Calculated properties

Crystal	Space group	Case	expt.	Functional	Remark	Result
MoIrCo5Al	Amm2, no. 38	-	-	r2SCAN meta-GGA	-	longest center-to-vertex distance in the Mo coordination polyhedron 2.676 Å
Mg2Zn3SeSTe3	C2221, no. 20	-	-	TASK	-	hole effective mass (harmonic mean over directions) 0.447 m₀
In2Ga2SeTe3	R3m, no. 160	-	-	SevenNet-l3i5 (machine-learned potential)	-	elastic stiffness constant C44 23.51 GPa; Poisson's ratio (Hill) 0.298; polycrystalline longitudinal elastic wave velocity vl 3.275 km s⁻¹; aggregate shear-wave velocity VS 1.757 km s⁻¹; elastic-constant Debye temperature TD 193.2 K
HgBr2	Cmc21, no. 36	at p = 1.5 GPa	HgBr2 (Cmc21) at ambient pressure: volume 32.73 Å³/atom (diffraction)	SevenNet-l3i5+D3(BJ) (machine-learned potential)	-	average volume per atom 29 Å3/atom
Co4PtPd2Ni3	P4mm, no. 99	at p = 5 GPa	-	DFT (PBEsol)	-	a-axis lattice constant 2.566 Å; lattice constant c 17.65 Å; ρ_calc 11.71 g cm⁻³; mean nearest-neighbour (NN) spacing 2.469 Å; shortest Pt–neighbor distance in the first coordination shell 2.566 Å; longest center-to-vertex distance in the Pt coordination polyhedron 2.796 Å
UHg2	P6/mmm, no. 191	under biaxial strain of +1.2% in the (0001) plane	-	r2SCAN meta-GGA	-	mean density of states in a window of roughly ±0.2 eV centred on EF 0.637 states/eV per atom; mean magnitude of the group velocity on the Fermi surface 3.540 10⁵ m/s; spin polarization around the Fermi energy 43.60 %; maximum site-projected spin moment 3.098 μB; energy difference ΔE with respect to the unstrained lattice 3.293 meV atom⁻¹; average in-plane normal stress (+ tensile, − compressive) 1.888 GPa
In2Au4SbP	I4/mmm, no. 139	-	-	WC	doubtful	mean density of states in a window of roughly ±0.2 eV centred on EF 0.459 states/eV per atom
V2IrNi2Si4	P3m1	-2% uniaxial strain along [0001]	-	r2SCAN meta-GGA	-	calculated bandgap energy 0.0 eV
Lu2S3	Pnma	+2% uniaxial strain along [001]	unstrained Lu2S3 (corundum, R-3c): density 6.26 g/cm³	r2SCAN meta-GGA	-	a-axis lattice constant 10.33 Å; lattice constant b 3.758 Å; lattice constant c 10.59 Å; ρ_calc 7.211 g cm⁻³; mean nearest-neighbour (NN) spacing 2.713 Å; shortest S–neighbor distance in the first coordination shell 2.687 Å
SnBr2	P-3m1	-	-	r2SCAN+rVV10	-	average volume per atom 34 Å3/atom
Sr2Ti2Sb2OF2	I4/mmm, no. 139	under biaxial strain of +1% in the (001) plane	-	BLYP	-	calculated bandgap energy 0.0 eV
GaAl2B2P5	R3m	-	-	evGW0@r2SCAN	-	onset energy of strong light absorption (abs. coeff. 10/μm) 3.744 eV; R(589 nm) 25.22 %; 589 nm refractive index 3.018; extinction coefficient at 589 nm 0.001; 193 nm refractive index 2.987; extinction coefficient at 193 nm 3.560
Y2Zr2Rh3	R-3m	-	-	r2SCAN meta-GGA	-	calculated bandgap energy 0.0 eV
C20H10N4S2	P-1, no. 2	-	-	rVV10	-	average volume per atom 11 Å3/atom
SrAl2O4	P21	-1.5% biaxial strain in the (010) plane	unstrained SrAl2O4 (P21): refractive index 1.649 (at 589 nm, least principal value)	TM	-	onset energy of strong light absorption (abs. coeff. 10/μm) 5.692 eV; R(589 nm) 7.446 %; 589 nm refractive index 1.750; extinction coefficient at 589 nm 0.000; 193 nm refractive index 2.149; extinction coefficient at 193 nm 0.271
SrNb2O6	P-31m, no. 162	-	-	HSE06+BSE	-	Eb^exc of the direct-exciton ground state 1.198 eV; E_opt (first bright exciton) 4.276 eV; onset energy of strong light absorption (abs. coeff. 10/μm) 4.204 eV; R(589 nm) 13.40 %; 589 nm refractive index 2.155